Computed values

- CsNpCuS3 [Cmcm], +3% uniaxial strain along [010]: CHGNet 0.3.0 (machine-learned potential) average volume per atom 26.6 A^3/atom [experiment: unstrained CsNpCuS3 (Cmcm): volume = 25.55 Å³/atom (100 K, diffraction)]
- Ti₅Ta₄Pt [P4/mmm, No. 123]: PBEsol average volume per atom 16.5 A^3/atom